1. orthorhombic Ge₂N₂O (Imm2): PET-MAD-S 1.6 (machine-learned potential) mean atomic volume 13.8 A^3/atom [experiment: Ge2N2O (Cmc21): volume = 13.68 Å³/atom (diffraction)]
2. rhombohedral BiSbSTe₂ (R3m): optB88-vdW (remark: doubtful: it includes the strain energy of another functional's geometry) ΔH_f -0.20 eV atom⁻¹
3. tetragonal HfSi₅N₈ (I-4), neutral missing N atom (v_N) (next to 3 Si), 28-atom cell: GGA-PBEsol total spin magnetic moment of the cell 1 μ_B, max. atomic spin moment m_s 0.171 μ_B
4. trigonal HfTaNbC₃ (P3m1): rev-vdW-DF2 density of electronic states g(E) within roughly 0.4 eV on either side of the Fermi level 0.292 states/eV per atom
5. YSc2N3 (C2/m): r²SCAN ΔH_f -2.07 eV atom⁻¹
6. marcasite-type RuSb2 (Pnnm), neutral Ru interstitial, 24-atom cell: GGA-PBE greatest distance moved by any host atom 0.459 Å
7. cubic K₂WCl₆ (Fm-3m): PET-MAD-S 1.6 (machine-learned potential) ΔH_f -1.57 eV atom⁻¹ [experiment: formation enthalpy = -1380 kJ/mol, or -1.589 eV/atom (single crystal, 298 K)]
8. monoclinic Pt₂NiCd (C2/m), (010) slab, 5.5 Å film: r²SCAN (remark: doubtful: it includes the strain energy of another functional's geometry) surface energy σ 1.74 J/m²
9. orthorhombic ordered AlP₀.₂₅As₀.₇₅ (Pmm2): r²SCAN unit-cell parameter a 3.979 Å, lattice parameter b 7.959 Å, c lattice constant 5.618 Å
10. La3FeO6 (R3), P substituting for O (next to 1 Fe and 3 La), 1 in 18: PBE+U total spin magnetic moment of the cell 14 μ_B, max. atomic spin moment m_s 4.126 μ_B
11. rhombohedral FeCoC₂O₆ (R-3), Ga-on-Co substitution (Ga_Co), 1 in 4: LDA unit-cell parameter a 4.597 Å, c lattice constant 14.37 Å, mean dopant-site bond length (CN = 6) 1.980 Å, volume change per atom 0.098 %
12. Ta2CrSi6 (C222): MACE-MPA-0 (machine-learned potential) mean atomic volume 13.8 A^3/atom
13. FeS, Bi substituting for Fe in a sheet, 25% Bi: LDA density of electronic states g(E) within roughly 0.4 eV on either side of the Fermi level 0.707 states/eV per atom, total spin magnetic moment of the cell 0.000 μ_B, max. atomic spin moment m_s 0.000 μ_B
14. cubic WSBr (F-43m), (001) slab, 15.1 Å film: GGA-PBE ionization energy 4.57 eV
15. cubic MgCuF₃ (Pm-3m): GGA-PBEsol density of electronic states g(E) within roughly 0.4 eV on either side of the Fermi level 2.087 states/eV per atom
16. orthorhombic ordered Hf₀.₂₅Zr₀.₇₅O₂ (Immm), (001) slab, 10.4 Å film: LDA (remark: doubtful: it includes the strain energy of another functional's geometry) surface energy σ 1.31 J/m²
17. rhombohedral MgAl (R-3m), (10-10) slab, 4.4 Å film: MACE-MPA-0 (machine-learned potential) surface energy σ 0.76 J/m²
18. hexagonal ScH₂Cl (P6/mmm): WC density of electronic states g(E) within roughly 0.2 eV on either side of the Fermi level 0.089 states/eV per atom
19. alpha-GeSe, two-dimensional crystal, 4 layers: LDA ionization energy 4.74 eV [experiment: GeSe (orthorhombic layered, Pnma): ionisation energy = 5.48 eV (XPS)]
20. rhombohedral ordered Sc₀.₅Al₀.₅N (R3m), (11-20) slab, 8.2 Å film: HSE calculated direct gap E_g,dir 2.843 eV
21. NaAlSTe (Pmm2), Sb substituting for Te, 1 in 8: r²SCAN total spin magnetic moment of the cell 1 μ_B, max. atomic spin moment m_s 0.284 μ_B
22. orthorhombic Hf₂CSi (Pmn2₁), (100) slab, 4.8 Å film: r²SCAN calculated VBM–CBM gap 0.00 eV
23. MgZnSi2O6 (R3): GGA-PBE CBM effective mass 0.38 m_e
24. triclinic SnSeS (P1), two-dimensional crystal, 2 layers: LDA (remark: doubtful) ionization energy 6.55 eV